Calculations on Ruddlesden-Popper Sr2TiO4 (space group I4/mmm) (+2.4% shear strain between [110] and [001]) with r2SCAN yield a calculated smallest direct gap of 2.557 eV.

Calculations on Be2CuGaS4 (space group I-42m, No. 121) with M06-SX yield a calculated smallest direct gap of 3.847 eV.

Calculations on rhombohedral potassium niobate (space group R3m, No. 160) (+1.5% shear strain between [11-20] and [1-100]) with r²SCANh yield a calculated smallest direct gap of 4.442 eV, an energy relative to the unstrained cell of 0.700 meV/atom and a shear stress of 1.151 GPa.

With HLE17, we obtain for GeTiO4 (space group Pmma, No. 51) (on the lattice of HfTiO4) a calculated smallest direct gap of 1.946 eV.

With HSE06, we obtain for zinc tungstate (space group P2/c, No. 13) (+2.4% uniaxial strain along [001], other dimensions held) a calculated smallest direct gap of 4.412 eV.

With GW (G0W0@HSE06), we obtain for cubic perovskite cesium magnesium chloride a calculated smallest direct gap of 7.601 eV. Experimentally, CsMgCl3 (P63/mmc) has a band gap of 8.5 eV.

With mBJ, we obtain for MgSc2O4 (space group Fd-3m, No. 227) a calculated smallest direct gap of 5.292 eV.

Calculations on K2NaAs (space group F-43m, No. 216) with WC yield a calculated smallest direct gap of 0.618 eV.

With revM06, we obtain for KNa2POS3 (space group Cm, No. 8) (+1.5% biaxial strain in the (001) plane) a calculated smallest direct gap of 5.981 eV.

Calculations on SrHfV2O8 (space group C2/m, No. 12) (-0.75% uniaxial strain along [001]) with PBEsol yield a calculated smallest direct gap of 3.136 eV.

Calculations on BaSe2 (space group I4/mcm) with GLLB-SC yield a calculated smallest direct gap of 2.372 eV.

Calculations on Pb3SnS4 (space group Amm2, No. 38) (+1.6% biaxial strain in the (001) plane) with r²SCAN+rVV10 yield a calculated smallest direct gap of 1.302 eV.

With HSE06, we obtain for monoclinic fergusonite lutetium niobate a calculated smallest direct gap of 5.322 eV.

With SCAN, we obtain for ordered GeS0.5Te0.5 (space group Cm, No. 8) (+0.5% biaxial strain in the (100) plane) a calculated smallest direct gap of 0.494 eV.

Calculations on Cs2Pb2I2Cl3Br (space group Amm2, No. 38) with PBEsol yield a calculated smallest direct gap of 1.579 eV.

Calculations on CeSnO4 (space group P4/mmm, No. 123) (-3% biaxial strain in the (001) plane) with HSE06 yield a calculated smallest direct gap of 2.737 eV, an energy relative to the unstrained cell of 35.41 meV/atom and a mean in-plane stress, positive in tension of -16.41 GPa.

With HSE06, we obtain for MgCd2WO6 (space group R3, No. 146) (at 5 GPa) a calculated smallest direct gap of 4.196 eV.

With mBEEF, we obtain for α-germanium telluride (space group R3m, No. 160) (at 1 GPa) a calculated smallest direct gap of 0.439 eV.

With AK13, we obtain for BeCd4SeTe4 (space group Imm2) a calculated smallest direct gap of 1.983 eV.

With PBEsol, we obtain for PbCdSe2 (space group R-3m, No. 166) (+2% uniaxial strain along [0001]) a calculated smallest direct gap of 0.735 eV.

With LDA, we obtain for InGaAlN3 (space group P63mc, No. 186) a calculated smallest direct gap of 0.973 eV.

With evGW@r²SCAN, we obtain for KTlS3 (space group Cmc21, No. 36) (+1.12% shear strain between [001] and [010]) a calculated smallest direct gap of 2.465 eV.

Calculations on AlGa3P2Sb2 (space group C2, No. 5) with r2SCAN yield a calculated smallest direct gap of 1.377 eV.

Calculations on germanium selenide (space group I4/m, No. 87) with rVV10 yield a calculated smallest direct gap of 0.769 eV. In experiments on GeSe (Pnma), the smallest direct gap is 1.15 eV (single crystal, room-temperature absorption).